cubic HfO2 (Fm-3m)
functional: SCAN
mean atomic volume: 10.7 Å³/atom
observed: volume 11.15 Å³/atom (diffraction)

CuFeTa2O7 (C2)
functional: PBEsol
mean atomic volume: 12.8 Å³/atom

ordered Sn0.25Si0.25Ge0.5 (P-4m2)
functional: RPBE
mean atomic volume: 26.5 Å³/atom

B2 AlRh (Pm-3m)
functional: PBE
mean atomic volume: 13.5 Å³/atom

Ga3Al3As5Sb (Cm), (001) biaxial strain, ε = +1%
functional: PBE
mean atomic volume: 25.2 Å³/atom

HgZnSSe (R3m)
functional: CHGNet 0.3.0 (machine-learned potential)
mean atomic volume: 25.3 Å³/atom

Zr3NbN4 (Pm-3m)
functional: PBE
mean atomic volume: 11.8 Å³/atom

ordered InSe0.5S0.5 (R3m), (0001) biaxial strain, ε = +1.5%
functional: PBE+D3(BJ)
mean atomic volume: 28.2 Å³/atom

WMo6C7 (P-6m2), (11-20) biaxial strain, ε = -0.8%
functional: MACE-MPA-0 (machine-learned potential)
mean atomic volume: 10.2 Å³/atom

BaH2 (Pnma), -1.2% uniaxial strain along [100]
functional: optB88-vdW
mean atomic volume: 18.3 Å³/atom
observed: unstrained BaH2 (Pnma): volume 18.54 Å³/atom (diffraction)

B2 IrAl (Pm-3m), at 7.5 GPa
functional: SCAN
mean atomic volume: 12.7 Å³/atom

BaSrTi2O6 (P4/mmm), [001] axis strained uniaxially by +0.5%
functional: PBE
mean atomic volume: 12.7 Å³/atom

Ag3Li3Ga2 (P-6m2)
functional: PBE
mean atomic volume: 16.4 Å³/atom

La2CdSnO6 (P4/mmm)
functional: PBEsol
mean atomic volume: 14.2 Å³/atom

Sn (Fm-3m)
functional: PW91
mean atomic volume: 28.1 Å³/atom
observed: Sn (I41/amd): volume 27.05 Å³/atom (diffraction)

LaMn2Ge2 (I4/mmm)
functional: PET-OMat-S (machine-learned potential)
mean atomic volume: 18.2 Å³/atom